Calculations on Au (+4.5% isotropic strain within the (001) plane) with SevenNet-0 (machine-learned potential) yield an average volume per atom of 18.3 Å³/atom. Measurements on unstrained Au (Fm-3m) find a volume of 16.96 Å³/atom (diffraction).
Calculations on InY2AlN4 in P3m1 with PBEsol yield a unit-cell edge length a of 3.597 Å, a unit-cell edge length c of 10.98 Å, a ρ_calc of 5.070 g/cc, an average nearest-neighbor distance of 2.084 Å, a shortest In nearest-neighbour distance of 2.169 Å and a longest center-to-vertex distance in the In coordination polyhedron of 2.175 Å.
With PBEsol, we obtain for cadmium tin arsenide (CdSnAs2) in R-3m an average volume per atom of 22.3 Å³/atom.
With HSE06@PBE, we obtain for Mo4Se3Te5 in Pm (-2% biaxial strain in the (001) plane) a calculated band gap of 1.16 eV.